DFT results

Task: estimate the HSE06 result for tetragonal strontium iron sulfide (SrFe2S4) (I4/m, tetragonal).
Answer: energy of formation -1.08 eV/atom

Task: estimate the PBEsol result for NbOsBi (F-43m).
Answer: energy of formation 0.12 eV/atom

Q: What does TM give for Ra4As3PH4 (R3m)?
A: The energy of formation is -0.70 eV/atom.

Task: estimate the MS1 result for rhombohedral magnesium titanium nitride (MgTiN2) (R-3m, rhombohedral).
Answer: energy of formation -1.43 eV/atom

Task: estimate the PET-OMat-S (machine-learned potential) result for Ba2Pt2Zn (Immm).
Answer: energy of formation -0.66 eV/atom

Task: estimate the MACE-MPA-0 (machine-learned potential) result for rhombohedral scandium lead antimonide (Sc2PbSb) (R-3m, rhombohedral).
Answer: energy of formation -0.59 eV/atom

Task: estimate the WC result for trigonal Al3Ga3Sb5As (P3m1, trigonal) (remark: doubtful: it includes the strain energy of another functional's geometry).
Answer: energy of formation -0.16 eV/atom

Q: What does HSE06 give for trigonal In2LaNC2 (P-3m1, trigonal)?
A: The energy of formation is 0.85 eV/atom.

Task: estimate the LDA result for orthorhombic Mg-Zn-Cu compound Mg3Zn2Cu (Cmmm, orthorhombic) (remark: doubtful: it includes the strain energy of another functional's geometry).
Answer: energy of formation -0.06 eV/atom

Task: estimate the SevenNet-0 (machine-learned potential) result for K2FCl (R-3m).
Answer: energy of formation -2.34 eV/atom

Q: What does RPA@r2SCAN give for tetragonal La-Hf-Ir compound LaHfIr2 (P4/mmm, tetragonal)?
A: The energy of formation is -0.72 eV/atom.

Q: What does r2SCAN+SOC give for tetragonal barium magnesium lead silicide (BaMg4Pb2Si) (P4/mmm, tetragonal)?
A: The energy of formation is -0.36 eV/atom.

Task: estimate the PBEsol result for InGa3Al4N8 (R3m).
Answer: energy of formation -0.90 eV/atom

Q: What does LDA give for tetragonal Zr-Pt-Ni compound ZrPt2Ni (P4/mmm, tetragonal)?
A: The energy of formation is -0.91 eV/atom.

Q: What does RPA@r2SCAN give for CuCoS2 (P21/m)?
A: The energy of formation is -0.44 eV/atom.

Q: What does rVV10 give for trigonal Mo4SSe7 (P3m1, trigonal)?
A: The energy of formation is -0.41 eV/atom.

Q: What does PET-OMat-S+D3(BJ) (machine-learned potential) give for monoclinic Hg4TeSe3 (Pm, monoclinic)?
A: The energy of formation is -0.11 eV/atom.

Task: estimate the MS-PBEl result for orthorhombic VW3CN (Imm2, orthorhombic).
Answer: energy of formation -0.14 eV/atom

Task: estimate the r2SCAN+SOC result for cubic Ca-Ag-Sn compound Ca2AgSn (Fm-3m, cubic).
Answer: energy of formation -0.57 eV/atom

Task: estimate the SevenNet-l3i5 (machine-learned potential) result for tetragonal Ni-Co-Pt compound NiCo2Pt (P4/mmm, tetragonal).
Answer: energy of formation -0.09 eV/atom

Task: estimate the PBEsol result for trigonal sodium iridium sulfide (NaIrS2) (P3m1, trigonal).
Answer: energy of formation -0.66 eV/atom

Q: What does PBEsol give for hexagonal La-Ga compound LaGa2 (P6/mmm, hexagonal)?
A: The energy of formation is -0.72 eV/atom.
When it is measured, the formation enthalpy is -207.6 kJ/mol (298 K, direct synthesis calorimetry).

Q: What does HSE06 give for BaSrPd2Si2Ge4 (Amm2) (remark: doubtful: it includes the strain energy of another functional's geometry)?
A: The energy of formation is -0.57 eV/atom.

Q: What does HSE06 give for Cs4Cd2SeS3 (Cm)?
A: The energy of formation is -1.11 eV/atom.

Q: What does r²SCAN give for tetragonal V-Ag-Ga compound VAgGa2 (P4/mmm, tetragonal)?
A: The energy of formation is -0.08 eV/atom.

Task: estimate the MACE-MPA-0 (machine-learned potential) result for rhombohedral TlLi2PBr6 (R-3, rhombohedral).
Answer: energy of formation -1.04 eV/atom

Task: estimate the optPBE-vdW result for rhombohedral magnesium iodide (MgI2) (R-3m, rhombohedral).
Answer: energy of formation -1.41 eV/atom
As measured, MgI2 (P-3m1) has a formation enthalpy of -86 kcal/mol (298 K).

Q: What does PBEsol give for Cu2GaBTeSe3 (P1)?
A: The energy of formation is -0.20 eV/atom.

Q: What does rVV10 give for GeSc2Se4 (R3m)?
A: The energy of formation is -1.23 eV/atom.

Q: What does HSE06 give for PdNi2Ga (P4/mmm) (remark: doubtful: it relaxed to a cell whose proportions differ from the given one's by over 8%)?
A: The energy of formation is -0.46 eV/atom.

Task: estimate the HSE06 result for cubic Fe-Rh-In compound FeRh2In (Fm-3m, cubic).
Answer: energy of formation -0.60 eV/atom

Q: What does r²SCAN give for trigonal Mg-Y-Cu-Ga compound MgYCu2Ga2 (P-3m1, trigonal)?
A: The energy of formation is -0.43 eV/atom.